Computed values

| crystal | symmetry | case | theory | remark | result | experiment |
|---|---|---|---|---|---|---|
| Cs2TiWCl6 | P-3m1 | - | PBE | - | mass per unit volume 4.179 g cm⁻³; average nearest-neighbour interatomic distance 2.722 Å; a-axis lattice constant 7.892 Å; lattice parameter c 5.233 Å; average distance from the Cl site to its 2 nearest neighbors 2.532 Å | - |
| Ga5Al3S8 | P3m1 | - | PBE+D3(BJ) | - | mass per unit volume 3.334 g cm⁻³; average nearest-neighbour interatomic distance 2.329 Å; a-axis lattice constant 3.571 Å; lattice parameter c 30.95 Å; average distance from the S site to its 3 nearest neighbors 2.329 Å | - |
| RbNbF3 | Pm-3m | -1.2% uniaxial strain along [110] | PBE | - | mass per unit volume 4.728 g cm⁻³; average nearest-neighbour interatomic distance 2.351 Å; shortest Rb nearest-neighbour distance 3.043 Å; longest center-to-vertex distance in the Rb coordination polyhedron 3.119 Å; mean transverse strain ε_trans 0.613 % | - |
| CdMnSe2 | P-3m1 | - | PBE | not the ground state | mass per unit volume 6.106 g cm⁻³; average nearest-neighbour interatomic distance 2.776 Å; a-axis lattice constant 3.960 Å; lattice parameter c 6.514 Å; average distance from the Se site to its 6 nearest neighbors 2.808 Å | - |
| Mn2CO | P-6m2 | - | PBE | - | mass per unit volume 6.053 g cm⁻³; average nearest-neighbour interatomic distance 2.090 Å; a-axis lattice constant 2.901 Å; lattice parameter c 5.189 Å; average distance from the Mn site to its 6 nearest neighbors 2.120 Å | - |
| LaAuGe | P63mc | - | PBEsol | - | mass per unit volume 9.853 g cm⁻³; average nearest-neighbour interatomic distance 2.779 Å; a-axis lattice constant 4.473 Å; lattice parameter c 7.946 Å; average distance from the La site to its 14 nearest neighbors 3.363 Å | a = 4.462, c = 8.161 Å (diffraction) |
| antimony selenobromide (SbSeBr) | Pnma | - | PBE+D3(BJ) | - | mass per unit volume 5.519 g cm⁻³; average nearest-neighbour interatomic distance 2.763 Å; a-axis lattice constant 8.260 Å; lattice constant b 3.997 Å; lattice parameter c 10.23 Å; average distance from the Sb site to its 5 nearest neighbors 2.834 Å | density = 5.57 g/cm³ (298 K, X-ray); SbSeBr (Pnma): a = 8.321, b = 4.017, c = 10.23 Å (film, X-ray diffraction, on the paper's own axes) |
| Sb2POF | P4/nmm | - | PBEsol | - | mass per unit volume 6.064 g cm⁻³; average nearest-neighbour interatomic distance 2.432 Å; a-axis lattice constant 3.841 Å; lattice parameter c 11.49 Å; average distance from the F site to its 9 nearest neighbors 2.766 Å | - |
| Au3Zn3As2 | Pmm2 | - | PBEsol | - | mass per unit volume 10.91 g cm⁻³; average nearest-neighbour interatomic distance 2.597 Å; a-axis lattice constant 5.233 Å; lattice constant b 6.800 Å; lattice parameter c 4.005 Å; average distance from the Au site to its 12 nearest neighbors 3.056 Å | - |
| Cd2TiO4 | Pbam | - | PBE | - | mass per unit volume 6.473 g cm⁻³; average nearest-neighbour interatomic distance 2.070 Å; a-axis lattice constant 5.500 Å; lattice constant b 10.19 Å; lattice parameter c 3.083 Å; average distance from the Ti site to its 6 nearest neighbors 2.003 Å | - |
| Ga2AlNAs2 | I-4m2 | - | PBE | - | mass per unit volume 4.779 g cm⁻³; average nearest-neighbour interatomic distance 2.275 Å; a-axis lattice constant 3.790 Å; lattice parameter c 15.98 Å; average distance from the N site to its 4 nearest neighbors 2.131 Å | - |
| TiRuNi2Si8 | Cmmm | - | PBEsol | - | mass per unit volume 4.833 g cm⁻³; average nearest-neighbour interatomic distance 2.358 Å; a-axis lattice constant 7.021 Å; lattice constant b 13.10 Å; lattice parameter c 3.670 Å; average distance from the Ru site to its 8 nearest neighbors 2.510 Å | - |
| ZrIr4Zn | F-43m | - | LDA | - | mass per unit volume 16.29 g cm⁻³; average nearest-neighbour interatomic distance 2.694 Å; a-axis lattice constant 7.226 Å; average distance from the Zn site to its 16 nearest neighbors 3.028 Å | - |
| CsW2S6 | Fd-3m | - | PBEsol | - | mass per unit volume 4.740 g cm⁻³; average nearest-neighbour interatomic distance 2.518 Å; a-axis lattice constant 12.48 Å; average distance from the S site to its 2 nearest neighbors 2.349 Å | - |
| TiCrN2 | Pmm2 | - | PBEsol | - | mass per unit volume 6.199 g cm⁻³; average nearest-neighbour interatomic distance 2.035 Å; a-axis lattice constant 2.629 Å; lattice constant b 2.745 Å; lattice parameter c 4.747 Å; average distance from the Cr site to its 6 nearest neighbors 2.035 Å | - |
| V2S3Te | P3m1 | - | PBE+D3(BJ) | - | mass per unit volume 4.974 g cm⁻³; average nearest-neighbour interatomic distance 2.400 Å; a-axis lattice constant 3.229 Å; lattice parameter c 12.04 Å; average distance from the V site to its 6 nearest neighbors 2.433 Å | - |